| crystal | space group | case | experimental value | method | remark | result |
|---|---|---|---|---|---|---|
| W2MnCr3 | Amm2, orthorhombic | - | - | r2SCAN | - | mean atomic volume 12.8 A^3/atom |
| clausthalite (PbSe) | - | (110) in-plane biaxial strain of +1% | unstrained PbSe (NaCl type, Fm-3m): zone-centre TO phonon = 44 cm⁻¹ (77 K) | vdW-DF-cx | without LO-TO splitting | highest phonon wavenumber at q = 0 (without LO–TO splitting) 62 cm^-1 |
| CdHg2Zn3Se6 | P3m1, trigonal | - | - | PBEsol | - | wavenumber of the lowest-lying optical phonon at the Brillouin zone centre (negative if imaginary) 18.64 cm^-1; average lattice thermal conductivity at 300 K 1.190 W/(m K); lattice thermal conductivity κ⊥ (normal to c) at 300 K 1.542 W/(m K); κl,avg (300 K, no isotope scattering) 1.216 W/(m K) |
| BePbSb2 | I-42d, tetragonal | (100) in-plane biaxial strain of +1% | - | HSEsol | - | calculated bandgap 0.00 eV |
| ScVO4 | P2/c, monoclinic | - | ScVO4 (I41/amd): optical gap = 3.49 eV (77 K, lowest band of the luminescence excitation spectrum) | HSE06 | - | calculated smallest valence-to-conduction band gap at the same k-point 3.552 eV |
| CIN | R3m | at 1 GPa | CIN (R3m) at ambient pressure: highest zone-centre phonon = 2172 cm⁻¹ (78 K, Raman) | PET-MAD-S 1.6+D3(BJ) (machine-learned potential) | without LO-TO splitting | highest phonon wavenumber at q = 0 (without LO–TO splitting) 2148 cm^-1 |
| Sc6Pd4AlIn | I4/mmm, tetragonal | - | - | PBEsol | - | formation enthalpy -0.75 eV per atom |
| YScPdCu | F-43m, cubic | - | - | PBEsol | - | Debye temperature derived from elastic moduli 262.0 K |
| TiNi2 | Fd-3m, cubic | - | - | MS1 | - | formation enthalpy -0.39 eV per atom |
| B20 RuGe | - | - | band gap = 0.15 eV (B20 cubic, ceramic, electrical resistivity) | HSE06 | - | calculated smallest valence-to-conduction band gap at the same k-point 0.728 eV |
| AlGaP2Te6Se2 | P1, triclinic | - | - | PET-OMat-S (machine-learned potential) | - | vt (polycrystal) 1.397 km s⁻¹; Debye temperature derived from elastic moduli 143.7 K |
| Al2Se5 | C2/m | - | - | SevenNet-0+D3(BJ) (machine-learned potential) | - | B0 26 GPa |
| W2NbVTe8 | Imm2, orthorhombic | - | - | rVV10 | - | formation enthalpy -0.13 eV per atom |
| RuRh3 | Pmmm, orthorhombic | - | - | PBEsol | - | mean atomic volume 13.4 A^3/atom |
| Cs2TlIrCl6 | Fm-3m, cubic | - | - | HSE06 | - | calculated bandgap 3.19 eV |
| Ti2Ge | I4/mcm, tetragonal | - | - | HSE06 | doubtful: it includes the strain energy of another functional's geometry | structural energy difference relative to the P-62m form 60.29 meV per atom |
| Si5C | P3m1, trigonal | (0001) in-plane biaxial strain of -1.6% | - | PBEsol | - | wavenumber of the lowest-lying optical phonon at the Brillouin zone centre (negative if imaginary) 94.09 cm^-1 |
| ilmenite NiTiO3 | - | under uniaxial strain of +3% in the [1-100] direction | unstrained NiTiO3 (R-3): ordered moment = 2.3 μB (for Ni, neutron diffraction) | r2SCAN | not the ground state | max. atomic spin moment ms 1.658 Bohr magnetons; E(ε) − E(0) 6.693 meV per atom; uniaxial stress (+ tensile, − compressive) 7.162 GPa |
| Ti5Cr | Cmmm, orthorhombic | - | - | PBEsol | without LO-TO splitting | highest phonon wavenumber at q = 0 (without LO–TO splitting) 270 cm^-1 |
| Zr2Al | I4/mcm, tetragonal | under uniaxial strain of +4.5% in the [100] direction | - | HSE06 | - | DOS near EF (about ±0.2 eV) 0.851 states/eV per atom; E(ε) − E(0) 12.38 meV per atom; uniaxial stress (+ tensile, − compressive) 4.628 GPa |
| Cs2SF4Cl2 | I4/m | on the lattice of Cs2SeF4Cl2 | - | r2SCAN | without LO-TO splitting | highest phonon wavenumber at q = 0 (without LO–TO splitting) 484 cm^-1 |
| Sc2BiS | C2/m, monoclinic | - | - | r2SCAN+SOC | - | DOS near EF (about ±0.4 eV) 0.517 states/eV per atom |
| Au3Ag2 | C2/m, monoclinic | (001) in-plane biaxial strain of +1.2% | - | HSE06 | - | calculated bandgap 0.00 eV |
| HfZr3Zn2N2 | Cm | - | - | HSE06 | - | formation enthalpy -1.04 eV per atom |